Q: What does r²SCAN+U+rVV10 give for Ni(OH)2 (P-3m1)?
A: The V/N is 7.6 Å3/atom.
In the lab, it shows a volume of 7.80 Å³/atom (293 K, diffraction).

Task: estimate the r²SCAN result for tetragonal Cr$_3$GeN(100) (P$\bar{4}$2$_1$m).
Answer: work function φ 3.57 eV

Task: estimate the constrained RPA (on r²SCAN's bands without spin) result for monoclinic iron(II) oxide (FeO) (C2/c) (bands: r2scan).
Answer: on-site Coulomb repulsion U in the frontier d bands from constrained RPA 5.5 eV, cRPA Hund's coupling J for the frontier d bands 0.58 eV and U/W (cRPA, frontier d bands) 1.05

Q: What does r²SCAN give for the (110) surface of WFe2 (I4/mmm)?
A: The work function φ is 4.98 eV.

Task: estimate the r²SCAN+U+rVV10 result for rhombohedral NiGeO$_3$ (R$\bar{3}$).
Answer: V/N 9.6 Å3/atom

Task: estimate the PBEsol+DMFT at 600 K with a fixed double counting, paramagnetic result for orthorhombic Ti$_6$NbRh$_5$ (Immm).
Answer: DMFT-calculated electronic gap of the paramagnet 0.0 eV, effective mass enhancement from dynamical mean-field theory 1.20, Sommerfeld constant per formula unit calculated within DMFT 20.6 mJ/(mol K²), largest unscreened (instantaneous) local moment along one axis within DMFT 1.73 μ_B and maximum persistent local magnetic moment along one axis in the paramagnetic state (DMFT) 0.10 μ_B

Q: What does r²SCAN give for tetragonal Ti$_2$NbZn (P4/mmm)?
A: The density is 6.28 g/cm^3, the energy relative to the most stable decomposition products is 25 meV atom⁻¹, the cohesive energy is 4.43 eV atom⁻¹ and the DOS at E$_F$ is 0.76 per eV per atom.

Q: What does r²SCAN give for hexagonal Fe$_3$Ge$_2$Si (P6/mmm)?
A: The density is 6.68 g/cm^3, the energy relative to the most stable decomposition products is 136 meV atom⁻¹, the cohesive energy is 4.41 eV atom⁻¹ and the DOS at E$_F$ is 0.58 per eV per atom.

Task: estimate the r²SCAN result for tetragonal Ni$_5$B$_3$ (I4/mcm).
Answer: density 8.02 g/cm^3, energy relative to the most stable decomposition products 38 meV atom⁻¹, cohesive energy 5.48 eV atom⁻¹ and DOS at E$_F$ 0.45 per eV per atom

Task: estimate the r²SCAN result for rhombohedral Lu$_2$Co$_3$Ru (R$\bar{3}$m) (ISPIN = 1).
Answer: V/N 14.7 Å3/atom

Task: estimate the PBEsol+DMFT at 600 K with a fixed double counting, paramagnetic result for monoclinic Ti$_5$TaC$_6$ (C2/m).
Answer: DMFT-calculated electronic gap of the paramagnet 0.0 eV, effective mass enhancement from dynamical mean-field theory 1.06, Sommerfeld constant per formula unit calculated within DMFT 6.0 mJ/(mol K²), largest unscreened (instantaneous) local moment along one axis within DMFT 1.49 μ_B and maximum persistent local magnetic moment along one axis in the paramagnetic state (DMFT) 0.06 μ_B

Task: estimate the r²SCAN result for orthorhombic NaCuTiS$_3$ (Pnma).
Answer: density 3.47 g/cm^3, energy relative to the most stable decomposition products -22 meV atom⁻¹ and cohesive energy 4.33 eV atom⁻¹

Q: What does GGA-PBEsol give for monoclinic MnCoSi$_2$(20$\bar{1}$) (P2$_1$) (ISPIN = 1)?
A: The work function φ is 4.74 eV.

Q: What does r²SCAN give for trigonal Cd$_2$MnTe$_3$ (P3m1)?
A: The K$_0$ is 40 GPa.

Q: What does r²SCAN+rVV10 give for cubic In$_7$Te(110) (Fm$\bar{3}$m)?
A: The work function φ is 4.35 eV.

Task: estimate the r²SCAN+Gutzwiller result for tetragonal NaNb$_6$Se$_8$ (I$\bar{4}$2m).
Answer: m*/m$_{band}$ (Gutzwiller approximation) 1.09 and single-component local moment m$_{rms}$ of the most magnetic site within the Gutzwiller approximation (GA) 1.682 μ_B